We ran GGA-PBE on ThCr2Si2-type BaCo2As2 (I4/mmm) (ferromagnetic (110) planes stacked antiferromagnetically) and found that its density of states within about 0.4 eV of the Fermi level is 0.816 states/eV per atom, its largest spin moment on one atom is 0.436 μB and its energy relative to the ferromagnetic start is 11.22 meV per Co atom. When NiAs-type chromium monoantimonide (spin polarisation off) is calculated with LDA, the density of states within about 0.4 eV of the Fermi level is 1.307 states/eV per atom. We ran SCAN on TiMoS2Se2 (P3m1) (remark: doubtful: the average over energy may be far from the value at the Fermi level itself, and can even change the other way) and found that its density of states within about 0.4 eV of the Fermi level is 0.223 states/eV per atom. When pyrite-type platinum dibismuthide is calculated with GGA-PBE, the density of states within about 0.4 eV of the Fermi level is 0.407 states/eV per atom. We ran BLYP on AuCu5Sn6 (C2/m) (-3% biaxial strain parallel to (010)) and found that its density of states within about 0.4 eV of the Fermi level is 0.381 states/eV per atom. We ran optB88-vdW on HfZrMoN3 (P3m1) (+1.2% biaxial strain parallel to (0001)) and found that its density of states within about 0.4 eV of the Fermi level is 0.422 states/eV per atom. We ran PW91 on ZrNbCN (P4mm) and found that its density of states within about 0.4 eV of the Fermi level is 0.386 states/eV per atom. We ran LDA on NiMn2S4 (Fd-3m) and found that its density of states within about 0.4 eV of the Fermi level is 0.613 states/eV per atom, its spin polarisation near the Fermi level is -19.44 % and its largest spin moment on one atom is 2.407 μB. We ran GGA-PBE on Pd2As (Cmc21) (+1.5% biaxial strain parallel to (001)) and found that its density of states within about 0.4 eV of the Fermi level is 0.387 states/eV per atom, its energy relative to the unstrained cell is 2.823 meV/atom and its mean in-plane stress, positive in tension is 1.844 GPa. When Ta3Nb5N8 (P3m1) (-3% biaxial strain parallel to (0001)) is calculated with r²SCAN, the density of states within about 0.4 eV of the Fermi level is 0.066 states/eV per atom, the energy relative to the unstrained cell is 52.35 meV/atom and the mean in-plane stress, positive in tension is -26.78 GPa. We ran optB88-vdW on MoNb2N3 (P-62m) and found that its density of states within about 0.4 eV of the Fermi level is 0.356 states/eV per atom. When TaW3S8 (Pmm2) (+2% biaxial strain in the (010) plane) is calculated with r²SCAN, the density of states within about 0.4 eV of the Fermi level is 0.193 states/eV per atom. When TaMn2 (P63/mmc) (-3% biaxial strain in the (10-10) plane) is calculated with revTPSS, the density of states within about 0.4 eV of the Fermi level is 1.296 states/eV per atom, the spin polarisation near the Fermi level is 3.33 % and the largest spin moment on one atom is 0.434 μB. When NbFe6Ge6 (P6/mmm) (ferromagnetic) is calculated with GGA-PBE, the density of states within about 0.4 eV of the Fermi level is 0.862 states/eV per atom, the spin polarisation near the Fermi level is -23.49 % and the largest spin moment on one atom is 2.002 μB. Experiment gives NbFe6Ge6 (P6/mmm) an ordered moment of 2.05 μB (for Fe, 2 K, powder neutron diffraction). When Mo2Ga5 (P4/mbm) (+1.8% shear strain between [100] and [001]) is calculated with optB88-vdW, the density of states within about 0.4 eV of the Fermi level is 0.499 states/eV per atom. When GaSb (Pa-3) (at 2 GPa) is calculated with SCAN, the density of states within about 0.4 eV of the Fermi level is 0.174 states/eV per atom. When pyrite-type PtSb2 (Pa-3) is calculated with r²SCAN, the density of states within about 0.4 eV of the Fermi level is 0.138 states/eV per atom, the shear modulus (Hill average) is 70.06 GPa, the Young's modulus (Hill average) is 175.6 GPa, the elastic constant C11 is 244.9 GPa, the elastic constant C12 is 55.35 GPa and the elastic constant C44 is 57.14 GPa. In the lab, it shows a C11 of 260 GPa (pyrite, single crystal, 298 K, ultrasonic pulse-echo), a C12 of 68 GPa (pyrite, single crystal, 298 K, ultrasonic pulse-echo) and a C44 of 59 GPa (pyrite, single crystal, 298 K, ultrasonic pulse-echo). When VNbO4 (I-4m2) (ferromagnetic) is calculated with GGA-PBEsol, the density of states within about 0.4 eV of the Fermi level is 0.524 states/eV per atom, the spin polarisation near the Fermi level is 86.69 % and the largest spin moment on one atom is 1.646 μB. When TaNb2N3 (P21/m) (uniaxially strained by +1% along [001]) is calculated with r²SCAN, the density of states within about 0.4 eV of the Fermi level is 0.398 states/eV per atom, the energy relative to the unstrained cell is 0.457 meV/atom and the uniaxial stress, positive in tension is 1.625 GPa. We ran LAK on HfTiV2O8 (Imm2) (-0.8% biaxial strain parallel to (001)) and found that its density of states within about 0.4 eV of the Fermi level is 0.295 states/eV per atom, its spin polarisation near the Fermi level is 99.98 % and its largest spin moment on one atom is 1.078 μB. When IrPt3Ni4Si8 (Pm) (uniaxially strained by +1.6% along [100]) is calculated with SCAN, the density of states within about 0.4 eV of the Fermi level is 0.263 states/eV per atom. When HfZrN2 (P3m1) is calculated with r²SCAN, the density of states within about 0.4 eV of the Fermi level is 0.239 states/eV per atom. We ran rSCAN on CoPdSi4 (R-3m) (remark: doubtful: the average over energy may be far from the value at the Fermi level itself, and can even change the other way) and found that its density of states within about 0.4 eV of the Fermi level is 0.216 states/eV per atom. We ran BLYP on SnPbGe2 (Cm) and found that its density of states within about 0.4 eV of the Fermi level is 0.143 states/eV per atom.